Simulation summary

With vdW-DF3-opt2, we obtain for ordered In₀.₂₅Ga₀.₇₅As (Pmm2) (+1% biaxial strain in the (010) plane, other dimensions held) an energy relative to the unstrained cell of 2.168 meV/atom and a mean in-plane stress, positive in tension of 1.399 GPa.
Calculations on SnZnP₂ (P4̄m2) (-0.8% biaxial strain in the (001) plane) with r²SCAN yield a mean lattice thermal conductivity at 300 K of 48.86 W/(m K), a lattice thermal conductivity across the c axis at 300 K of 50.13 W/(m K), a lattice thermal conductivity along the c axis at 300 K of 46.31 W/(m K) and a mean lattice thermal conductivity at 300 K with a single isotope of each element of 58.51 W/(m K). When unstrained SnZnP2 (I-42d) is measured, the thermal conductivity is 4.2 W/(m K) (polycrystal, 300 K, flash thermal diffusivity).
Calculations on Nb6CN5 (P-31m) with HSE06 yield a formation energy of -1.16 eV/atom.
With TPSS, we obtain for CdSiP₂ (I4̄2d) a calculated band gap of 1.42 eV. Experimentally, it has a band gap of 2.21 eV (chalcopyrite).
With HSE12, we obtain for RuIrMn₂Y₂Ge₄ (C222) a density of states within about 0.4 eV of the Fermi level of 0.306 states/eV per atom, a spin polarisation near the Fermi level of 18.40 % and a largest spin moment on one atom of 4.114 μB.
Calculations on LiY2RuO6 (P21/c) with HISS (remark: not the ground state) yield a net magnetic moment of 0.30 μB/atom.
With PET-OMAD-S (machine-learned potential), we obtain for Al₃MoSc₂ (R3̄m) a bulk modulus of 96 GPa.
Calculations on wurtzite AlAs (P63mc) (-1.2% uniaxial strain along [0001]) with AM05 yield an energy relative to the unstrained cell of 1.385 meV/atom and a uniaxial stress, positive in tension of -1.580 GPa.
Calculations on AgPd₆Pt (Fm3̄m) with SevenNet-l3i5 (machine-learned potential) yield a shear modulus (Hill average) of 49.74 GPa, a Young's modulus (Hill average) of 135.7 GPa, an elastic constant C11 of 200.6 GPa, an elastic constant C12 of 149.0 GPa, an elastic constant C44 of 77.08 GPa and a Poisson's ratio (Hill average) of 0.364.
Calculations on PtPd2NiGe2 (P-4m2) with vdW-DF-cx yield a formation energy of -0.42 eV/atom.
With r2SCAN+D3(BJ), we obtain for C2INO (P-1) a calculated band gap of 2.30 eV.
Calculations on LaBa₃N₄ (I4/mmm) with GGA-PBEsol (remark: without LO-TO splitting) yield a highest zone-center phonon frequency of 398 cm-1.
With r²SCAN, we obtain for La₂Mg₂Sb₂N (I4/mmm) a lattice constant a of 4.579 Å, a lattice constant c of 16.13 Å, a density of 5.733 g/cm³ and a mean distance to the nearest neighbour of 2.575 Å.
Calculations on WTaCN (Pmm2) with r²SCAN (remark: doubtful) yield an electron-phonon coupling constant λ of 0.096 and an electrons' mean free path at 300 K of 41.58 nm.
With HSE06, we obtain for ordered CaTiSn₀.₅Si₀.₅O₅ (C2) (+0.75% biaxial strain in the (010) plane) a volume of 12.5 Å³/atom.
Calculations on PtSn₂S₃Se₃ (Cm) (+2% biaxial strain in the (001) plane, other dimensions held) with HSE06 yield a calculated band gap of 1.65 eV.